Formula  Space group  System  Method  Remark  Result  experimental value
Ti2VC3  P4/mmm, #123  -  HISS  -  near-Fermi-level density of states (DOS, window half-width ≈ 0.4 eV) 0.234 states/eV per atom  -
Sr2FeWO6  Fm-3m, #225  -  r²SCAN  -  lowest Γ-point phonon frequency excluding acoustic modes (imaginary reported as negative) -102.3 cm^-1  -
Sc3GeS2  P-3m1, #164  -  HSE  -  formation energy from the elements -1.66 eV per atom  -
rhombohedral KNbO3  R3m  -  v2-sregTM  -  computed E_g 2.45 eV  -
BaScZn4  Pmmm  -  LDA  -  lowest Γ-point phonon frequency excluding acoustic modes (imaginary reported as negative) 86.51 cm^-1  -
columbite MgNb2O6  -  -  HSE  -  computed smallest direct gap 5.201 eV  optical gap 4.2 eV (single crystal, 15 K, optical absorption edge)
YAl  Cmcm, #63  -  GGA-PBEsol  -  near-Fermi-level density of states (DOS, window half-width ≈ 0.2 eV) 1.147 states/eV per atom; average electron speed at the Fermi level 2.687 10⁵ m/s  -
CsAuSe3  C2/c, #15  under +1.2% shear between [001] and [010]  vdW-DF-cx  -  computed E_g 0.76 eV  -
ScPtZn  I4mm, #107  -  r²SCAN  -  density ρ 10.19 g/cm^3; mean nearest-neighbour distance 2.749 Å; length of lattice vector a 3.422 Å; lattice constant c 8.503 Å; mean bond length between the Zn site and its 10 nearest neighbours 2.817 Å  -
CsCdBiCl6  P312, #149  same cell size and shape as TlCdBiCl6  r²SCAN  -  lowest Γ-point phonon frequency excluding acoustic modes (imaginary reported as negative) -27.56 cm^-1; relative permittivity ε_r (electronic contribution, averaged over directions) 3.054; long-wavelength index of refraction (isotropic average) 1.748; birefringence Δn (n_e − n_o) -0.100  -
MgGa2GeN4  Pmm2, #25  -  LDA  doubtful  static relative permittivity 10.0  -
CoIrGe2  Pmn21, #31  -  r²SCAN  -  length of lattice vector a 3.471 Å; unit-cell edge length b 5.396 Å; lattice constant c 6.172 Å; density ρ 11.39 g/cm^3; mean nearest-neighbour distance 2.400 Å; minimum first-shell distance around Ir 2.407 Å  -
Mg4TaNbN6  C2, #5  -  HSE  -  volume 10.3 Å^3/atom  -
In2Al2NP3  Pmm2, #25  uniaxially strained by -3% along [010]  GGA-PBEsol  without LO-TO splitting  highest-frequency Γ mode without LO–TO splitting 654 cm^-1  -
TiSTe  P-3m1, #164  -  optB88-vdW  -  lowest Γ-point phonon frequency excluding acoustic modes (imaginary reported as negative) 25.38 cm^-1  -
LiAuTe  P63mc, #186  -  HSE12s  -  volume 22.1 Å^3/atom  -
Na4InI5  Immm, #71  -  PET-MAD-S 1.6 (machine-learned potential)  without LO-TO splitting  highest-frequency Γ mode without LO–TO splitting 155 cm^-1  -
Ta2NbPtS8  Pmm2, #25  -  rVV10  -  formation energy from the elements -0.90 eV per atom  -
nitratine (NaNO3)  R-3c  -  LDA  doubtful: it includes the strain energy of another functional's geometry  formation energy from the elements -1.27 eV per atom  formation enthalpy -467.9 kJ/mol, or -0.9699 eV/atom (298 K)
AgMnInS3  P1, #1  -  SevenNet-l3i5 (machine-learned potential)  -  volume 23.9 Å^3/atom  -
BeZnSn2N4  I-4, #82  -  HSE  -  computed E_g 1.71 eV  -
VNb2  Cmmm, #65  -  PET-MAD-S 1.6 (machine-learned potential)  -  volume 16.7 Å^3/atom  -
Ta3Nb2Mo  Cmmm, #65  -  HSE  -  formation energy from the elements -0.08 eV per atom  -
PtZn2Cu4  I4/mmm, #139  -  MACE-MPA-0 (machine-learned potential)  -  VRH shear modulus G 45.66 GPa; VRH-averaged elastic modulus E 121.6 GPa; elastic modulus C11 224.1 GPa; elastic modulus C12 49.42 GPa; elastic modulus C13 94.50 GPa; elastic modulus C33 157.2 GPa  -
MgHgZn2Te4  P3m1, #156  -1% equibiaxial strain in (0001)  HSE  -  length of lattice vector a 4.420 Å; lattice constant c 14.81 Å; density ρ 5.739 g/cm^3; mean nearest-neighbour distance 2.698 Å; minimum first-shell distance around Te 2.662 Å; longest Te bond length in the first coordination shell 2.811 Å  -
K3AlP2  Ibam, #72  +0.8% equibiaxial strain in (001)  vdW-DF-cx  -  volume 28.9 Å^3/atom  unstrained K3AlP2 (P-1): volume 29.67 Å³/atom (diffraction)
TiRuRhIn  F-43m  -  GGA-PBEsol  doubtful  ρ(300 K) 18.0 micro-ohm cm  -
ordered Mg0.8Zn0.2O  I4/mmm, #139  under an applied pressure of 3 GPa  HSE  -  computed smallest direct gap 5.646 eV  -
HfMo2VC4  P4/mmm  -  HSE  -  computed E_g 0.00 eV  -
Li2In2SeS3  C2, #5  -  r2SCAN+D4  doubtful: it includes the strain energy of another functional's geometry  formation energy from the elements -1.15 eV per atom  -
AgMnAlTe3  P1, #1  -  r²SCAN  -  formation energy from the elements -0.48 eV per atom  -
LaScPtSi2  I-4m2, #119  -  r²SCAN  -  formation energy from the elements -1.07 eV per atom  -